* ordered Zr0.5Hf0.5O2 [P4/mmm, tetragonal]: GGA-PBEsol V/N 11 Å^3/atom
* Co2 Mn1 [P-3m1, trigonal], +1% uniaxial strain parallel to [1-100]: GGA-PBEsol V/N 10 Å^3/atom
* In1 S1 [R3m, rhombohedral]: PBE+D3(BJ) V/N 26 Å^3/atom; vs experiment: In1 S1 (Pnnm): volume 23.29 Å³/atom (diffraction)
* CoNiGeSi [P21], +0.8% biaxial strain in the (001) plane: WC V/N 12 Å^3/atom
* Ge1 Ni1 Pt1 Si1 [P4mm, tetragonal]: PET-OMat-S (machine-learned potential) V/N 14 Å^3/atom
* Ge1 Si2 [Cm, monoclinic], at a pressure of 2 GPa: SevenNet-0 (machine-learned potential) V/N 21 Å^3/atom
* C3 Ge1 Si3 Sn1 [P3m1, trigonal], -1.2% (11-20) biaxial strain: PET-OMat-S (machine-learned potential) V/N 14 Å^3/atom
* C5 Si4 Ta1 [R3m, rhombohedral]: PET-OMat-S (machine-learned potential) V/N 11 Å^3/atom
* C11 Pb1 [P-6m2, hexagonal]: GFN1-xTB (tight binding) V/N 12 Å^3/atom
* 1T-TaSe2: rVV10 V/N 23 Å^3/atom; vs experiment: TaSe2 (P63/mmc): volume 21.58 Å³/atom (diffraction)
* C2 Hf2 N3 Ti3 [R3m, rhombohedral], +2.4% (0001) biaxial strain: GGA-PBE V/N 11 Å^3/atom
* Al5Ga2N7 [R3m]: GGA-PBEsol V/N 11 Å^3/atom